tetragonal intermetallic Ti2CoAl (space group P4/mmm)
functional: GGA-PBE
density: 5.133 g/cm³
mean distance to the nearest neighbour: 2.634 Å
lattice constant a: 2.815 Å
lattice constant c: 7.413 Å
mean distance from the Co site to its 8 nearest neighbours: 2.573 Å

orthorhombic Nb2WMoS8 (niobium tungsten molybdenum sulfide) (space group Pmm2), +3% equibiaxial strain in (010)
functional: r²SCAN+rVV10
volume: 19.4 Å³ per atom

hexagonal intermetallic LaCu2 (space group P6/mmm), P = 3 GPa
functional: GGA-PBEsol
resistivity times mean free path, ρλ (in the basal plane): 9.255 10⁻¹⁶ Ω m²
resistivity times mean free path, ρλ (along c): 15.19 10⁻¹⁶ Ω m²

TiWSe5 (space group I4mm), on the lattice of HfWSe5
functional: GGA-PBE
calculated band gap: 0.00 eV

trigonal elemental selenium (space group P3_121)
functional: GGA-PBEsol
calculated smallest direct gap: 0.413 eV
experimental value: smallest direct gap = 1.95 eV (at an unstated temperature)

trigonal In2GaAlN4 (indium gallium aluminum nitride) (space group P3m1)
functional: GGA-PBE
bulk modulus: 145 GPa

trigonal ScIn3O6 (scandium indium oxide) (space group P-3m1)
functional: GGA-PBEsol
remark: doubtful
hole mass (harmonic mean over directions): 2.275 m_e

tetragonal AlGaSb2 (aluminum gallium antimonide) (space group P-4m2)
functional: GGA-PBE
remark: doubtful
electron effective mass: 0.03 electron masses

2H-tungsten(IV) telluride
functional: rev-vdW-DF2
volume: 26.6 Å³ per atom

tetragonal barium zirconium oxide (space group I4/mcm), uniaxially strained by -1.5% along [001], zero transverse strain
functional: SevenNet-0 (machine-learned potential)
lowest optical phonon at the zone centre (negative if imaginary): -50.05 cm⁻¹

tetragonal NaNbO2S (space group P4/mmm)
functional: B3LYP+D3(BJ)
calculated smallest direct gap: 2.047 eV

antifluorite dilithium telluride, +1.5% uniaxial deformation along [001]
functional: PET-MAD-S 1.6 (machine-learned potential)
remark: without LO-TO splitting
highest zone-center phonon: 289 cm⁻¹

orthorhombic cobalt monoboride (space group Cmcm), -1.2% uniaxial deformation along [100]
functional: GGA-PBE
lattice constant a: 2.826 Å
lattice constant b: 7.212 Å
lattice constant c: 3.050 Å
density: 7.450 g/cm³
mean distance to the nearest neighbour: 1.965 Å
shortest distance from B to its first shell of neighbours: 1.851 Å
experimental value: unstrained CoB (Pnma): density = 7.25 g/cm³ (291 K)

monoclinic In2GaAlP4 (indium gallium aluminum phosphide) (space group Cm)
functional: GGA-PBEsol
formation energy: -0.31 eV per atom

hexagonal Cs3AuSe (cesium gold selenide) (space group P6_3/mmc)
functional: GGA-PBE
electron effective mass: 0.57 electron masses

monoclinic Sc3In2Al3N8 (scandium indium aluminum nitride) (space group Cm), Cm configuration, 67% heteroatomic pairs
functional: GGA-PBEsol
hole mass (harmonic mean over directions): 0.624 m_e
energy relative to the C2/m order with 33% unlike pairs: 46.03 meV/atom